## carbon dioxide [Pbcn, no. 60]
vdW-DF3-opt2 results
mean atomic volume: 14.2 Å³/atom
expt.: CO2 (Pa-3): volume = 14.82 Å³/atom (150 K, diffraction)